First-principles data

Measurements on O4SiZn2 (R-3) find a volume of 12.42 Å³/atom (diffraction). CAM-B3LYP+SOC gives O₄SiZn₂-II a volume of 11.4 A^3/atom.

PET-OMat-S (machine-learned potential) gives tetragonal InY₃Zn₂ [P4/mmm] a volume of 24.1 A^3/atom.

r²SCAN gives orthorhombic Ca₄F₄SeTe [Cmmm] (biaxially strained by +2% in the (001) plane) a volume of 19.0 A^3/atom.

PET-OMat-S (machine-learned potential) gives Ge5S2Se2Te [R3m] a volume of 23.7 A^3/atom.

MS2 predicts that tetragonal AgPdSr₂ [P4/mmm] has a volume of 27.6 A^3/atom.

r²SCAN+D3(BJ)-ATM gives monoclinic Ca₂MgO₆Te [C2/m] a volume of 11.6 A^3/atom.

MACE-MPA-0 (machine-learned potential) predicts that tetragonal HgNi₂Pt₈Zn [I4/mmm] has a volume of 15.1 A^3/atom.

HSE06 gives orthorhombic TiW₃ [Immm] a volume of 15.8 A^3/atom.